Simulation summary

Crystal, Space group, System, expt., Functional, Remark, Net magnetic moment [μB/atom]
RuCo2Ag, No. 156, -, -, GGA-PBE, -, 0.77
Mn6Ag3O13, No. 12, -, -, r2SCAN meta-GGA, -, 0.86
TiGa2AlP4, No. 6, -, -, DFT-LDA, -, 0.00
NiCo2B, Pnma, "+2.25% biaxial strain in the (001) plane, other dimensions held", -, GGA-PBEsol, -, 0.64
ScBi2FeO6, C2/m, on the lattice of RuBi2FeO6, -, GGA-PBEsol, -, 0.22
BeCo, Pm-3m, -, -, GGA-PBE, -, 0.18
LaFe3Si2, P6/mmm, -, -, rSCAN, -, 0.00
TiNbCrN3, No. 156, at the lattice parameters of TiNbMoN3, -, GGA-PBEsol, -, 0.40
CaCu5-type LaCo5, -, -1.5% uniaxial deformation along [1-100], "unstrained LaCo5 (P6/mmm): net moment 1.41 μB/atom (at 4.2 K, by magnetisation measurements)", GGA-PBEsol, -, 1.12
SrFe2ZrO6, No. 123, 9 GPa, -, DFT-LDA, -, 0.27
PtPd2Co3Si3, Amm2, -, -, optB88-vdW, -, 0.14
RhCo2Ni, No. 25, "uniaxial strain ∥ [010]: +2.4%, transverse dimensions constant", -, GGA-PBEsol, -, 1.22
bcc Fe, Im-3m, -, saturation moment per atom 2.2 μB (bulk), RPBE, -, 2.13
MoTa2VO8, No. 8, -, -, HSEsol, -, 0.25
Ni4Cu3Sn7, P3m1, on the lattice of Ni4Cu3In7, -, DFT-LDA, -, 0.04
Ba3SrV4O12, No. 47, -, -, r2SCAN meta-GGA, -, 0.09
Co2NiCu2, Immm, -, -, TPSS, -, 0.70
Eu3Au14Bi, P3m1, -, -, PBE+U, -, 1.17
Pb2RuTaO6, No. 123, +1% uniaxial deformation along [001], -, GGA-PBEsol, -, 0.10
NbCrCSi, No. 160, 6 GPa, -, DFT-LDA, -, 0.00
IrNiCu, No. 42, -, -, optB88-vdW, doubtful, 0.20
VWSe2Te2, No. 187, -, -, GGA-PBE, -, 0.14
Mn2Fe2N, No. 65, -, -, PW91, -, 1.71
MnGaTe2I, No. 10, -, -, HSE06 hybrid DFT, -, 0.00